Crystal; Symmetry; System; Functional; Remark; Result; expt.
ZrFe6Ge6; P6/mmm; neutral Fe-on-Ge antisite (site 2 of 3), 39-atom cell; PBEsol; not the ground state; "DOS near EF (about ±0.4 eV) 0.962 states/eV per atom; spin polarization near EF -34.30 %; total spin magnetic moment of the cell 27.74 μ_B; maximum site-projected spin moment 2.787 μ_B"; -
RhPt2Pd8(001) surface; #12; 11.8 Å slab; BLYP; doubtful: it includes the strain energy of another functional's geometry; surface energy 1.31 J/m2; -
Ti4In2CO; #164; boron at the carbon position (B_C), on 1 of 4 sublattice sites; PBEsol+DMFT; -; "maximum PM-phase persistent d-shell moment 0.239 μ_B; largest equal-time local magnetic moment of any d shell 1.627 μ_B"; -
B5P2As2Sb; R3m; neutral H interstitial, 30-atom cell, from the pure elements; PBEsol+D3(BJ); doubtful: it includes the strain energy of another functional's geometry; energy of formation 1.32 eV; -
ZrTi3NbN5; #160; neutral titanium monovacancy (V_Ti) (site 3 of 3), 40-atom supercell, referenced to the pure elements; r²SCAN; doubtful: the cells may differ in a second way, such as a distortion that only some of them made, so their differences needn't come from the stated change; energy of formation 2.96 eV; -
NiSiO3(001) surface; #15; 4.9 Å slab; PBEsol+SOC; -; magnetic moment per atom 0.40 Bohr magnetons per atom; -
SnO2; C2/m; -; GAM; -; atomic volume 13.5 Å^3/atom; SnO2 (P42/mnm): volume = 11.91 Å³/atom (diffraction)
SrLaAuSTe2; #63; -; SevenNet-l3i5 (machine-learned potential); without LO-TO splitting; ω_max(Γ) 211 cm-1; -
LaCuAuGe2; I-4m2; neutral Cu vacancy, 25-atom cell, from the pure elements; PBEsol; -; energy of formation 0.65 eV; -
SrLaAg2Ge2; P-3m1; -; EV93; -; calculated energy band gap 0.00 eV; -
NbMo2Al8; #12; -; r²SCAN; -; DOS near EF (about ±0.4 eV) 0.351 states/eV per atom; -
ScTiGe4(010) surface; #38; 9.3 Å slab; BEEF-vdW; -; E_vac − EF 4.34 eV; -